Simulation summary

formula, space group, case, functional, remark, result, measured
GeSi₂, I4̄m2, -, r2SCAN, -, lattice constant a 3.895 Å; lattice constant c 16.52 Å; density 3.413 g/cm³; mean distance to the nearest neighbour 2.379 Å, -
HfZr₃Ga₄, Cm, -, SG4, -, formation energy -0.7 eV/atom, -
W₂S₅O, C2/m, -, PET-MAD-S 1.6 (machine-learned potential), doubtful: it relaxed to a cell whose proportions differ from the given one's by over 8%, shear modulus (Hill average) 24.43 GPa; Young's modulus (Hill average) 60.96 GPa; highest zone-centre vibration of the computed cell 747.5 cm⁻¹; energy of mixing from WO3 and WS3 in the P4/nmm structure 9.612 meV/atom; Poisson's ratio (Hill average) 0.248; longitudinal speed of sound in a polycrystal 4.059 km/s, -
PdZn₃, Cmcm, -, SG4, -, volume 14 Å³/atom, -
AgAuAl₂S₄, I4̄, -, rSCAN, -, formation energy -0.8 eV/atom, -
Rb₃PTe₄, I4̄3m, -, PBEsol, -, volume 40 Å³/atom, -
Nb3Au, Pm-3n, +0.5% biaxial strain in the (110) plane, r2SCAN, -, calculated band gap 0.0 eV, "unstrained Nb3Au (Pm-3n): band gap = 0 eV (a metal, no gap)"
ZrSn₃S₃Se₅, P3m1, -, rVV10, -, shear modulus (Hill average) 18.95 GPa; Young's modulus (Hill average) 48.20 GPa; elastic constant C11 104.0 GPa; elastic constant C12 28.93 GPa; elastic constant C13 16.17 GPa, -